Simulation summary

Be3PbO4 (space group P-62c) was studied in PBE0@PBE, where its calculated band gap equals 5.2 eV.
Mo5WN6 (space group C2/m) (shear strain of +1.5% between the [100] and [010] directions) was studied in PET-OMat-S (machine-learned potential), where its energy relative to the unstrained structure equals 1.911 meV per atom and its shear stress τ equals 3.979 GPa.
TaLuO4 (space group P-4m2) (9 GPa) was studied in PBE0@PBE, where its calculated band gap equals 5.2 eV.
Within PBE, cubic AlLaO3 ((001)-plane biaxial strain: +2.4%) is found to have an average volume per atom of 12 Å³ per atom. In the lab, unstrained AlLaO3 (Pm-3m) shows a volume of 11.11 Å³/atom (diffraction).
InAlP2 (space group P3m1) was studied in PBEsol (remark: without LO-TO splitting), where its top zone-centre optical mode equals 412 1/cm.
Within MACE-MPA-0 (machine-learned potential), AlIn2Sb3 (space group P-3m1) is found to have an average volume per atom of 27 Å³ per atom.
Within PBEsol, pyrochlore Mn2Y2O7 ((110)-plane biaxial strain: +1%) is found to have a net magnetization of 0.5 Bohr magnetons per atom. As measured, unstrained Mn2Y2O7 (Fd-3m) has a saturation moment per atom of 0.4818 μB (powder, 5 K, magnetization versus field).
Within PBE+D3(BJ), GaAlS3 (space group Cm) (remark: doubtful) is found to have a harmonic average of the effective mass of holes over crystal directions of 1.083 m_e.